| Formula | Symmetry | Theory | Formation energy per atom [eV/atom] | observed |
|---|---|---|---|---|
| Cr3Al2Fe3O12 | R3 | r²SCAN | -2.34 | - |
| Co4Ga3Ge | R3 | r²SCAN | -0.12 | - |
| Gd3HgN | Pm-3m | r²SCAN | -0.96 | - |
| K2AgSb | Cmcm | PBE | -0.42 | - |
| ErSmCl6 | P-6 | r²SCAN | -2.61 | - |
| BaSbO3 | Fm-3m | r²SCANh | -2.19 | - |
| La4CNTeCl3 | R3m | r²SCAN+D4 | -1.70 | - |
| HgW2Se4 | P-3m1 | r²SCAN+rVV10 | -0.51 | - |
| Zn17Y2 | R-3m | r²SCAN | -0.28 | formation enthalpy = -533 kJ/mol (298 K, Zn vapour pressure) |
| NaLuW2O8 | I-4 | r²SCAN | -2.72 | - |
| HfBaSe3 | Pnma | r²SCAN+rVV10 | -1.94 | - |
| Ca2PaN2 | P-3m1 | vdW-DF-cx | -1.25 | - |
| L21 TiFe2Si | - | PBE | -0.69 | - |
| PdSr2Ge2O7 | C2/c | r²SCAN | -2.05 | - |
| calcium hexaboride | Pm-3m | PBE | -0.41 | formation enthalpy = -28.6 kcal/mol, or -0.177 eV/atom (298 K) |
| CuBiGdO4 | I4mm | r²SCAN+rVV10 | -2.05 | - |